| formula | space group | measured | functional | volume [Å³ per atom] |
|---|---|---|---|---|
| Sr$_2$TmNbO$_6$ | Imm2, No. 44 | - | r²SCAN | 14 |
| AgRhF$_6$ | P$\bar{1}$, No. 2 | - | r²SCAN | 14 |
| Li5NS | P4/mmm | - | r2SCAN+rVV10 | 11 |
| Sr$_5$CuF$_{12}$ | C2/m, No. 12 | - | r²SCAN | 16 |
| Ba$_5$Ga$_5$Sn | P$\bar{6}$m2, No. 187 | - | r²SCAN | 31 |
| ScAlSi$_2$O$_7$ | C2, No. 5 | - | r²SCAN | 10 |
| Cs$_3$Sn$_2$I$_9$ | P3m1, No. 156 | - | r2SCAN+rVV10 | 44 |
| Pd$_3$Cu | Fm$\bar{3}$m, No. 225 | - | PBE | 15 |
| LiTlHgSe$_2$ | I$\bar{4}$m2, No. 119 | - | r2SCAN+rVV10 | 25 |
| rock-salt CdS | Fm$\bar{3}$m, No. 225 | CdS (F-43m): volume 24.81 Å³/atom (diffraction) | r²SCAN | 20 |
| Ca2Er2Mg3 | I4/mmm | - | PBE | 30 |
| Lu2Pt2In | P4/mbm | - | PBE | 21 |
| perovskite KVF3 | Pm-3m | volume 14.10 Å³/atom (diffraction) | PBE0 | 14 |
| TiAuGa | P6$_3$/mmc, No. 194 | - | r²SCAN | 16 |
| L21 CuAuZn$_2$ | - | volume 14.26 Å³/atom (diffraction) | r²SCAN | 14 |
| Mg$_2$NCl | R$\bar{3}$m, No. 166 | - | PBE | 14 |